Simulation summary

tetragonal TiSiO₄ (No. 82), (001) biaxial strain, ε = +2% by PBEsol => strain energy Es 4.147 meV per atom, mean in-plane normal stress in the tension-positive convention 1.698 GPa
orthorhombic WAlO₄ (No. 65) by PET-OMat-S (machine-learned potential) (remark: doubtful: it relaxed to a cell whose proportions differ from the given one's by over 8%) => lowest optical-branch frequency at the BZ center (negative for an imaginary mode) 158.3 cm^-1
orthorhombic LaTi₂Ir₂ (No. 69) by r2SCAN => length of lattice vector a 6.076 Å, unit-cell parameter b 6.091 Å, lattice parameter c 10.83 Å, ρ 10.26 g/cm^3, mean nearest-neighbor separation 2.702 Å, mean bond length at the Ir site for 5-fold coordination 2.575 Å
monoclinic Na₂TiO₃ (No. 15) by DD-RSH-CAM => calculated Eg^dir 7.801 eV
tetragonal Ti₃Mn₂Fe (No. 123) by PBEsol+SOC => mean density of states in a window of roughly ±0.2 eV centred on EF 0.840 states/eV per atom, largest local magnetic moment (spin contribution) 0.717 μB, largest magnitude of the atomic orbital moment μL 0.011 μB
hexagonal LaCu₂In₃ (No. 191) by MACE-MPA-0 (machine-learned potential) => Hill-averaged shear modulus GH 31.93 GPa, E_VRH 83.12 GPa, elastic constant C11 105.0 GPa, elastic constant C12 42.58 GPa, elastic constant C13 55.48 GPa, elastic constant C33 113.9 GPa
hollandite TiO₂ by r2SCAN => formation energy from the elements -3.3 eV/atom [experiment: TiO2 (phase not stated): formation enthalpy = -944 kJ/mol (298 K)]
tetragonal Pb₃W₂N₆ (No. 139), at the lattice parameters of Ca₃W₂N₆ by SevenNet-l3i5 (machine-learned potential) => lowest optical-branch frequency at the BZ center (negative for an imaginary mode) -34.82 cm^-1
B2 KH by PBEsol (remark: without LO-TO splitting) => highest-frequency Γ mode without LO–TO splitting 422 cm^-1
tetragonal Ba₃Sc₂Cu₂O₅Se₂ (No. 139) by HSE06 => ρ 5.926 g/cm^3, mean nearest-neighbor separation 2.342 Å, length of lattice vector a 4.172 Å, lattice parameter c 27.91 Å, average distance from the Se site to its 4 nearest neighbors 2.533 Å [experiment: a = 4.181, c = 27.713 Å (layered 32522 type, powder XRD)]
tetragonal ordered Ta₀.₆Nb₀.₄ (No. 139) by PBEsol (remark: without LO-TO splitting) => highest-frequency Γ mode without LO–TO splitting 196 cm^-1
Rb2PdF3Cl (Amm2), +4.5% shear strain between [001] and [010] by r2SCAN (remark: without LO-TO splitting) => highest-frequency Γ mode without LO–TO splitting 508 cm^-1
monoclinic MgTlInCl₄ (No. 8) by r2SCAN => mean electronic dielectric constant ε∞ 3.846, static refractive index n(0) averaged over directions 1.961
hexagonal ZnSi₃ (No. 187) by PET-OMAD-S (machine-learned potential) => atomic volume 14 Å3/atom
tetragonal SrNb₂Cu₂ (No. 139) by vdW-DF3-opt2 => atomic volume 20 Å3/atom
Y2LuGaN (P4/mmm), on the lattice of Y2ScGaN by r2SCAN => product of resistivity and electron mean free path along the c direction 22.59 10⁻¹⁶ Ω m²